Compound	Space group	System	Functional	Enthalpy of formation [eV/atom]	measured
monoclinic Cu2GeS3	-	-	HSE06+D3	-0.42	formation enthalpy -214 kJ/mol (by electromotive force measurements)
MgCo2Ge2	I4/mmm, no. 139	-	DFT (r2SCAN)	-0.09	-
CuFe2S6	P21/c	-	r²SCAN+rVV10	-0.43	-
EuOs2Si2	I4/mmm, no. 139	-	DFT (r2SCAN)	-0.63	-
KSr5TaO8	Immm	-	DFT-PBEsol	-2.80	-
Li7Pd4H6	I4/mmm, no. 139	spin-restricted	DFT (r2SCAN)	-0.44	-
Y3ThP4	C2/m, no. 12	-	DFT (r2SCAN)	-1.85	-
GdMg3	Fm-3m, no. 225	-	DFT (r2SCAN)	-0.10	-
Cr5Ge3	I4/mcm, no. 140	-	DFT (r2SCAN)	-0.01	-
SrCa3CdF10	Cm, no. 8	-	r²SCAN+rVV10	-3.92	-
rhombohedral Al4C3	R-3m	-	r²SCAN+rVV10	-0.23	formation enthalpy -208.8 kJ/mol (298.15 K)
LiAlGeO4	Imma, no. 74	-	DFT (r2SCAN)	-2.41	-